First-principles data

[SCAN] TiPbSr2O6 [#123]: hole mass (harmonic mean over directions) = 0.522 m_e
[EAM (force field)] NiPtCoFe [#25]: volume = 12 Å³ per atom
[PBE] cubic lead(II) zirconate: volume = 15 Å³ per atom [experimental value: PbZrO3 (Pbam): volume = 14.25 Å³/atom (300 K, diffraction)]
[r2SCAN] MoWS2Te2, freestanding sheet, +2.4% in-plane biaxial strain: energy relative to the unstrained cell = 14.35 meV/atom, mean in-plane stress, positive in tension = 2.889 N/m
[r²SCAN+D3(BJ)] Re2W2S7Se [#6]: mean distance from the Re site to its 6 nearest neighbours = 2.413 Å
[optB86b-vdW] hexagonal-diamond germanium [#194], (10-10) in-plane biaxial strain of -2.4% (remark: doubtful: the k-mesh, or the interpolation on it, may be too coarse): lowest optical phonon at the zone centre (negative if imaginary) = 40.00 cm⁻¹
[PET-MAD-S 1.6 (machine-learned potential)] Al3GaIn2N6 [#8]: energy of formation = -0.9 eV per atom
[LDA] ordered Sn0.5Ge0.5 [#156], (0001) in-plane biaxial strain of -1%: volume = 28 Å³ per atom
[PBEsol] SnCS4 [#12]: mean distance from the S site to its first shell of neighbours = 1.978 Å
[WC] ZrHf2Si3O12 [#1] (remark: doubtful): hole mass (harmonic mean over directions) = 2.301 m_e
[PBEsol] cubic boron monoarsenide [#216]: mean electronic relative permittivity = 9.869, long-wavelength refractive index (mean over directions) = 3.141, birefringence (extraordinary less ordinary index) = 0.000 [experimental value: refractive index = 3.04 (at 908 nm, Fabry-Perot interference)]
[PBEsol] Zn2HfSnO6 [R3], at 16 GPa: volume = 11 Å³ per atom